Formula & Space group & Case & experimental value & Theory & Remark & Result \\
\hline
ZnSnN2 & P-6m2 & - & - & DFT (LDA) & - & formation energy 0.52 eV per atom \\
MgZnO2 & Cm & -1.2% uniaxial strain along [010] & - & rigid-ion Morse (force field) & - & volume 11.8 Å³ per atom \\
TiPt3Si4 & Pm & - & - & r2SCAN+rVV10 & - & volume 15.2 Å³ per atom \\
In4Ga3AlN8 & P-4 & +2% biaxial strain in the (001) plane & - & DFT-PBEsol & - & lattice constant a 4.823 Å; lattice constant c 9.171 Å; density 6.284 g/cm³; mean distance to the nearest neighbour 2.002 Å; shortest distance from In to its first shell of neighbours 2.146 Å; longest distance from In to its first shell of neighbours 2.163 Å \\
MnAlO3 & P-1 & - & - & DFT-PBE & - & volume 9.7 Å³ per atom \\
indium monoantimonide & Pmmn & -0.5% biaxial strain parallel to (100) & unstrained InSb (F-43m): volume = 34.12 Å³/atom (diffraction) & DFT-PBE & - & volume 28.8 Å³ per atom \\
ordered SnS0.5Se0.5 & P3m1 & - & - & SevenNet-0 (machine-learned potential) & without LO-TO splitting & highest zone-center phonon 213 cm⁻¹ \\
alpha-tungstia & P4/ncc & - & WO3 (P21/c): band gap = 2.75 eV & revPBE & - & calculated band gap 0.55 eV \\
Ba3Si6N2O12 & P-3 & -1% uniaxial strain along [1-100] & - & PET-MAD-S 1.6 (machine-learned potential) & - & volume 13.7 Å³ per atom \\
rock salt burnt lime & - & at 6 gigapascals & CaO (Fm-3m) at ambient pressure: volume = 13.91 Å³/atom (diffraction) & PET-OMat-S (machine-learned potential) & - & volume 13.5 Å³ per atom \\
ordered W0.5Mo0.5 & Cmmm & -1.5% biaxial strain parallel to (010) & - & DFT-PBE & without LO-TO splitting & highest zone-center phonon 254 cm⁻¹ \\
GeSc2Se2Te2 & - & sheet, +0.5% biaxial strain in its plane & - & DFT-r2SCAN & doubtful & work function 5.16 eV \\
MoSiC2 & P3m1 & +1.6% biaxial strain in the (0001) plane & - & PET-OMat-S (machine-learned potential) & - & volume 11.9 Å³ per atom \\
NaCuH2Te2 & Pccm & - & - & WC & - & formation energy -0.03 eV per atom \\
VNbN & P3m1 & - & - & PET-OMat-S (machine-learned potential) & - & bulk modulus 225 GPa \\
SrCaRuO4 & I4mm & - & - & DFT-PBE & doubtful: it includes the strain energy of another functional's geometry & formation energy -2.09 eV per atom \\
RhCo3 & P-6m2 & at 20 gigapascals & - & LAK & - & magnetic moment 0.00 μB per atom \\
Pb3Sn2TiO9 & Pm & - & - & MACE-MPA-0+D3(BJ) (machine-learned potential) & - & lowest optical phonon at the zone centre (negative if imaginary) -58.10 cm⁻¹ \\
Ir3Al & Pm-3m & - & - & MACE-MPA-0 (machine-learned potential) & - & lowest optical phonon at the zone centre (negative if imaginary) 65.07 cm⁻¹ \\
LaFe3B & Imma & - & - & DFT-PBE & - & lattice constant a 4.903 Å; lattice constant b 7.660 Å; lattice constant c 8.044 Å \\
YLuSi2O7 & C2 & -1.5% biaxial strain parallel to (001) & - & DFT-r2SCAN & - & calculated smallest direct gap 5.542 eV \\
GaTe & - & sheet & - & DFT-HSE06 & - & calculated band gap 2.26 eV \\
Cs2AuCuO2 & C2/m & - & - & SevenNet-0 (machine-learned potential) & - & lowest optical phonon at the zone centre (negative if imaginary) 36.00 cm⁻¹ \\
1T-GeSe2 & P-3m1 & on the lattice of SnSe2 & - & optB88-vdW & - & mean Fermi velocity 3.165 10⁵ m/s \\